| compound | symmetry | case | functional | remark | result | expt. |
|---|---|---|---|---|---|---|
| MgY3N | - | film, in (10-10) orientation,, ~8 Å slab cut parallel to {211} of the cubic parent structure, with Lu occupying the outermost Y sites | HSE06 | - | work function 2.94 eV | - |
| tetragonal HfTaAg | P4/nmm, No. 129 | Zr-for-Ta substitution, on 1 of 8 sublattice sites | r2SCAN+SOC | doubtful: it includes the strain energy of another functional's geometry | substitution energy 0.31 eV | - |
| orthorhombic MgLa2Zn4Si3 | C222, No. 21 | Li-for-Zn substitution (site 1 of 3), on 1 of 12 sublattice sites | AM05 | doubtful: it includes the strain energy of another functional's geometry | substitution energy -0.38 eV | - |
| Zn2GeO4 | I41/amd | In substituting for Ge, 1 in 4 | r2SCAN | - | net spin moment of the cell 0.999 μB; largest spin moment on one atom 0.113 μB | - |
| K4ICl3 | Pm-3m | - | PBEsol | - | energy of formation -1.86 eV/atom | - |
| triclinic Mg3ZrTa2Zn3Sn3 | P-1, No. 2 | - | PBEsol | - | density 8.184 g/cm³; mean distance to the nearest neighbour 2.871 Å; lattice constant a 5.851 Å; lattice constant b 5.885 Å; lattice constant c 7.252 Å; mean distance from Zr to its 12 nearest neighbours 2.985 Å | - |
| Ti4MoBi | C2/m | (100) surface, 14.3 Å film | HSEsol | - | calculated band gap 0.00 eV | - |
| tetragonal Y5Zn2Bi | I4/mcm, No. 140 | In-for-Zn substitution, on 1 of 8 sublattice sites | PET-OMat-S (machine-learned potential) | - | substitution energy -0.26 eV | - |
| monoclinic Ga9Al16Pb2P18As9 | Cm, No. 8 | two dopants in close proximity | r2SCAN | doubtful | calculated widest gap near the Fermi level 0.838 eV; calculated gap between filled and empty levels 0.000 eV | - |
| orthorhombic Cu2SiS3 (010) surface | Fdd2, No. 43 | 5.5 Å slab | HSE12s | - | calculated smallest direct gap 1.749 eV | bulk Cu2SiS3 (Cc): band gap 2.56 eV (powder) |
| Sr2MgGa3Sn4 | C222 | Zn substituting for Sn (site 1 of 3), 1 in 12 | PBEsol | - | density of states within about 0.4 eV of the Fermi level 0.385 states/eV per atom | - |
| rhombohedral CdAlSbS | R3m, No. 160 | - | r2SCAN | - | calculated smallest direct gap 0.668 eV | - |
| tetragonal AuCu4 (101) surface | I4/mmm, No. 139 | 10.7 Å slab | MS0 | - | density of states within about 0.2 eV of the Fermi level 0.313 states/eV per atom | - |
| tetragonal Ti2CrZn (110) surface | P4/mmm, No. 123 | 4.3 Å slab | vdW-DF2 | doubtful: it includes the strain energy of another functional's geometry | surface energy 1.83 J/m2 | - |
| trigonal SnGe2STe2 | P3m1, No. 156 | Al-for-Ge substitution (next to 3 S and 3 Te), on 1 of 8 sublattice sites | PBEsol | - | substitution energy -0.30 eV | - |
| rhombohedral RbCrF6 (11-20) surface | R-3, No. 148 | 7.5 Å slab | rMS-RPBEl | doubtful: it includes the strain energy of another functional's geometry | surface energy -0.02 J/m2 | - |
| monoclinic CuTeSeCl | P2_1/c, No. 14 | two-dimensional (2D) nanosheet, 3 monolayers | rVV10 | doubtful | mean electron mass 1.55 m_e | - |
| monoclinic Ag3Al5 | P2/m, No. 10 | neutral Al vacancy (next to 4 Ag and 8 Al), silver-rich, 32 atoms/cell | PBEsol | - | defect formation energy 0.68 eV | - |
| SiAsS | - | neutral As antisite on the S site in a sheet, 36-atom simulation cell | HSE06 | - | height between the outermost atoms 3.087 Å; mean outward shift of the defect site's first shell of neighbours -0.029 Å; largest shift of a host atom 0.108 Å | - |
| monoclinic AlGaSSe2 | Cc, No. 9 | - | PBEsol | doubtful: it relaxed to a cell whose proportions differ from the given one's by over 8% | energy of formation -0.73 eV/atom | - |
| ScZrNi4Al2 | P-6m2 | Ga substituting for Al, 12.5% Ga | r2SCAN | doubtful: differences from other cells or methods may come from unequal k-meshes, smearings or other settings | lattice constant a 4.058 Å; lattice constant c 8.086 Å; mean distance from the doped site to its 6 nearest neighbours 2.438 Å | - |
| triclinic RuP3 | P-1, No. 2 | Sn-for-P substitution (site 4 of 6), on 1 of 36 sublattice sites | r2SCAN | - | substitution energy 2.68 eV | - |
| orthorhombic silver aluminum oxide | - | Br-for-O substitution (2-fold site), on 1 of 16 sublattice sites | r2SCAN | - | lattice constant a 5.602 Å; lattice constant b 7.100 Å; lattice constant c 5.454 Å; mean distance from the doped site to its 2 nearest neighbours 2.461 Å; change in volume per atom 6.466 % | - |
| V3Mo3Sb2 | R32 | (10-10) surface, 10.1 Å film | r2SCAN+SOC | - | work function 4.13 eV | - |
| tetragonal Ti2Ag (101) surface | I4/mmm, No. 139 | 8.4 Å slab | PBEsol | - | density of states within about 0.2 eV of the Fermi level 1.252 states/eV per atom | - |
| rhombohedral Ag3Cu2Al3 | R3m, No. 160 | - | BEEF-vdW | - | density of states within about 0.2 eV of the Fermi level 0.283 states/eV per atom | - |
| monoclinic Pb2HgO2Cl2 | C2/m, No. 12 | two-dimensional (2D) nanosheet, 2 monolayers | GAM | - | electron affinity 3.13 eV | - |
| orthorhombic HfTi2Se (110) surface | Cmcm, No. 63 | 9.9 Å slab | r2SCAN | - | work function 3.30 eV | - |
| triclinic V2Ni13 | P-1, No. 2 | - | MEAM (force field) | - | bulk modulus 187 GPa | - |
| AgAlTe2 | I-42d | Pb substituting for Ag, 1 in 8 | LDA | doubtful: it includes the strain energy of another functional's geometry | substitution energy 1.73 eV | - |
| Hf2TiNbN4 | I-4m2 | - | HSE06 | - | density of states within about 0.4 eV of the Fermi level 0.355 states/eV per atom | - |
| tetragonal Ba2CuGa7 | P4mm, No. 99 | - | r2SCAN | - | lattice constant a 4.497 Å; lattice constant c 10.81 Å | - |